Calculated properties

Compound	Symmetry	Case	expt.	Theory	Remark	Result
monoclinic GaTe	C2/m	on the r2SCAN+rVV10 structure	band gap = 1.67 eV (optical absorption and photoluminescence)	G0W0 from r²SCAN	-	calculated band gap 1.92 eV
GaF3	R-3c	-	volume = 11.77 Å³/atom (293 K, diffraction)	PBEsol	-	cell volume per atom 11.8 Å³/atom
Mn5Si3-type Y5Si3	-	-	-	SCAN	-	E_form -0.77 eV per atom
KAsSe2	Cc, No. 9	-	-	optB86b-vdW	-	unit-cell parameter a 7.752 Å; lattice constant b 10.398 Å; lattice parameter c 12.709 Å; β angle 108.79 degrees
La3Si2	P4/mbm, No. 127	-	-	r²SCAN0	-	magnetization M 0.19 Bohr magnetons per atom
pyrochlore La2Hf2O7	Fd-3m	-	-	r²SCANh	the highest of several	longitudinal optical phonon frequency at the Γ point 657 cm^-1
lutetium monosilicide	Cmcm, No. 63	-	a = 4.15, c = 3.75 Å (on the paper's own axes)	r²SCAN	-	unit-cell parameter a 4.145 Å; lattice constant b 10.253 Å; lattice parameter c 3.753 Å
paraelectric antimony sulfoiodide	-	-	a = 8.533, b = 4.104, c = 10.142 Å (powder, 300 K, synchrotron XRD, on the paper's own axes)	revPBE	it relaxed far from the starting structure	unit-cell parameter a 12.187 Å; lattice constant b 4.213 Å; lattice parameter c 12.210 Å
Mn5Si3O12	Ia-3d	-	volume = 10.40 Å³/atom (diffraction)	rVV10	-	cell volume per atom 10.6 Å³/atom
Na2In2GeSe6	Cc, No. 9	-	volume = 28.33 Å³/atom (293 K, diffraction)	optB88-vdW	-	cell volume per atom 29.1 Å³/atom
orthorhombic potassium perchlorate	-	-	a = 8.768, b = 5.624, c = 7.204 Å (120 K, diffraction, on the paper's own axes)	RPBE	-	unit-cell parameter a 9.631 Å; lattice constant b 5.969 Å; lattice parameter c 7.750 Å
V4O7	P-1	-	-	PBE	-	V spin moment 1.26 Bohr magnetons